Calculated properties

At the anisotropic Eliashberg theory in PBEsol level, Ca2ZnSi3 in Imm2 shows a superconducting temperature by anisotropic Eliashberg theory of 0.5 K.
At the anisotropic Eliashberg theory in PBEsol level, antiperovskite InLa<sub>3</sub>N in Pm-3m shows a superconducting temperature by anisotropic Eliashberg theory of 0.2 K.
At the anisotropic Eliashberg theory in PBEsol level, Ti<sub>4</sub>PbC<sub>2</sub>Bi in P-6m2 shows a superconducting temperature by anisotropic Eliashberg theory of 0.2 K.
At the anisotropic Eliashberg theory in PBEsol level, Pd<sub>5</sub>SnAs (palladium tin arsenide) in P4/mmm shows a superconducting temperature by anisotropic Eliashberg theory of 0.0 K.
At the anisotropic Eliashberg theory in PBEsol level, Hf<sub>2</sub>NH in P3m1 shows a superconducting temperature by anisotropic Eliashberg theory of 0.0 K.
At the anisotropic Eliashberg theory in PBEsol level, Zr2NbMoC4 in P-6m2 shows a superconducting temperature by anisotropic Eliashberg theory of 10.4 K.
At the anisotropic Eliashberg theory in PBEsol level, LaSi<sub>2</sub> (lanthanum silicide) in P6/mmm shows a superconducting temperature by anisotropic Eliashberg theory of 10.5 K. In experiments on LaSi2 (I41/amd), the superconducting temperature is 2.3 K (from the heat capacity).
According to anisotropic Eliashberg theory in PBEsol, BaIr<sub>2</sub>C (barium iridium carbide) in P4/mmm has a superconducting temperature by anisotropic Eliashberg theory of 1.2 K.